Computed values

| compound | symmetry | system | functional | remark | result | experimental value |
|---|---|---|---|---|---|---|
| GaCs2AgF6 | P-3m1, no. 164 | at the lattice parameters of AgTl2GaF6 | ωB97X | - | calculated energy band gap 10.35 eV | - |
| cubic TiS2 | Fd-3m, no. 227 | -2.25% (110) biaxial strain | PBEsol0 | - | average volume per atom 18.2 Å³ per atom | unstrained TiS2 (C2/m): volume = 39.12 Å³/atom (diffraction) |
| Co2Pt2NiAl | P4mm | - | EAM (force field) | doubtful: it relaxed to a cell whose proportions differ from the given one's by over 8% | K0 151 GPa | - |
| Al4CuCo3 | P4/mmm, no. 123 | - | DFT-PBEsol | - | enthalpy of formation -0.53 eV/atom | - |